Compound & Space group & Case & measured & Functional & Remark & Result \\
\hline
In2Al3N4P & I-4m2 & - & - & PET-OMAD-S (machine-learned potential) & without LO-TO splitting & maximum zone-center phonon frequency (no LO-TO splitting) 681 cm^-1 \\
Zn$_{5}$HgS$_{4}$Te$_{2}$ & R3 & - & - & PBEsol & - & Debye temperature from elastic constants 257.5 K \\
Lu$_{2}$Ba$_{2}$S$_{5}$ & Ima2 & - & - & SevenNet-0 (machine-learned potential) & - & shear modulus (VRH average) 17.62 GPa; Young's modulus (Voigt–Reuss–Hill average) 46.50 GPa; ν$_{VRH}$ 0.320; polycrystalline longitudinal elastic wave velocity v$_{l}$ 3.707 km/s; polycrystalline shear wave velocity 1.908 km/s; Debye temperature from elastic constants 204.9 K \\
C$_{6}$H$_{6}$IP & P2$_{1}$/m & -2.4% uniaxial strain along [010], other dimensions held & - & TASK & - & calculated band gap 3.43 eV \\
M'-TaYO$_{4}$ & - & +2.4% shear strain between [010] and [001] & - & HSE06+BSE & - & E$_{b}$^exc of the direct-exciton ground state 1.091 eV; energy of the lowest optically active exciton 5.489 eV; refractive index at 589 nm including excitonic effects 2.184 \\
K3Rb3H4F2 & C2 & - & - & HSE06 & - & formation energy from the elements -1.05 eV/atom \\
WTiK$_{2}$N$_{4}$ & I-4 & - & - & MS-PBEl & - & m$_{e}$* 0.68 m_e \\
VS2 & P42/mnm & +2.25% shear strain between [001] and [110] & - & OFR2 & - & density of states within about 0.2 eV of the Fermi energy 0.844 states/eV per atom; E$_{strain}$ 1.906 meV/atom; τ$_{shear}$ 1.623 GPa \\
SnFe$_{7}$ & I4/mmm & -2% uniaxial strain along [001] & - & PBEsol+DMFT & - & calculated band gap 0.00 eV \\
CdAg$_{2}$SiSe$_{2}$Te$_{2}$ & Pm & - & - & r2SCAN & - & m$_{e}$* 0.11 m_e \\
GeSi$_{4}$C$_{4}$Sn & I-4 & - & - & r2SCAN & doubtful & hole effective mass m$_{h}$* harmonically averaged over directions 0.687 m_e \\
RhAuMnHf & F-43m & - & - & LAK & doubtful: it includes the strain energy of another functional's geometry & formation energy from the elements -0.50 eV/atom \\
Cu7PtAu & Imm2 & +2.4% biaxial strain in the (100) plane, other dimensions held & - & PBEsol & - & density of states within about 0.2 eV of the Fermi energy 0.340 states/eV per atom; E$_{strain}$ 15.66 meV/atom; average of the two in-plane principal stresses (tension taken as positive) 8.248 GPa \\
CuTiHf & Cmmm & - & - & PET-OMat-S (machine-learned potential) & - & formation energy from the elements -0.11 eV/atom \\
Cd$_{2}$ZnTi & P4/mmm & - & - & HSE06 & without LO-TO splitting & maximum zone-center phonon frequency (no LO-TO splitting) 227 cm^-1 \\
In$_{2}$CuAg$_{2}$ & C2/m & +1.5% biaxial strain in the (010) plane & - & r2SCAN & - & volume 19.0 Å^3/atom \\
Ge2SeTe & - & sheet, -1.5% uniaxial strain along a shortest lattice vector & - & GLLB-SC & - & calculated lowest direct band-gap energy E$_{dir}$ 1.108 eV \\
B$_{5}$P$_{2}$AsSb$_{2}$ & Imm2 & - & - & PBEsol & - & calculated lowest direct band-gap energy E$_{dir}$ 0.399 eV \\
ordered In$_{0.5}$Ga$_{0.5}$P & R3m & R3m order with 38% unlike pairs & - & r2SCAN & - & ρ$_{calc}$ 4.457 g/cc; mean nearest-neighbour distance 2.416 Å; unit-cell edge length a 4.013 Å; lattice parameter c 79.00 Å \\
Sn$_{2}$Ta & Fddd & - & - & HSE06 & - & formation energy from the elements -0.06 eV/atom \\
TaPt2S2Se4 & P3m1 & on the lattice of TaSn2S2Se4 & - & rev-vdW-DF2 & - & density of states within about 0.2 eV of the Fermi energy 0.301 states/eV per atom \\
MnSiN$_{2}$ & R-3m & - & MnSiN2 (Pna21): volume = 10.89 Å³/atom (diffraction) & r2SCAN & not the ground state & volume 10.1 Å^3/atom \\
Bi$_{2}$Cd$_{4}$O & I4/mmm & - & - & vdW-DF & - & density of states within about 0.2 eV of the Fermi energy 0.328 states/eV per atom \\
Li$_{3}$N & P6/mmm & -2% biaxial strain in the (0001) plane & - & AM05 & - & E$_{strain}$ 4.690 meV/atom; average of the two in-plane principal stresses (tension taken as positive) -3.413 GPa \\